Calculated properties

PET-OMat-S (machine-learned potential) run on tetragonal TaTiC₂ [P4/mmm] finished: volume = 10.7 A^3/atom
DFT-PBE run on monoclinic MgMnSe₂ [Cm] finished: volume = 26.4 A^3/atom
PET-OMat-S (machine-learned potential) run on Lu8Te [P-62m] finished: volume = 28.8 A^3/atom [experiment: volume 28.74 Å³/atom (diffraction)]
DFT-PBE run on rhombohedral TiCrCN [R3m] (remark: not the ground state) finished: volume = 9.3 A^3/atom
DFT-PBEsol run on tetragonal NaPb₃ [P4/mmm], biaxial ε∥ = -2.25%, (110) plane finished: volume = 28.0 A^3/atom [experiment: unstrained NaPb3 (Pm-3m): volume 29.13 Å³/atom (diffraction)]
GFN1-xTB (tight binding) run on Al6P5As [Cm] finished: volume = 22.8 A^3/atom
SevenNet-l3i5 (machine-learned potential) run on triclinic Al₂SnO₅ [P-1], biaxial ε∥ = +0.8%, (001) plane finished: volume = 11.0 A^3/atom
rev-vdW-DF2 run on trigonal ScGe₂SbTe₅ [P3m1], ε_[11-20] = +2.4%, uniaxial finished: volume = 29.5 A^3/atom